How well do first-principles methods describe K8(H6TeO6)(P8O24)·2H2O (P-1)?

### Volume
| source | value | notes |
|---|---|---|
| r2SCAN meta-GGA | 13.36 Å³/atom | calculated |
| measured | 13.42 Å³/atom | diffraction |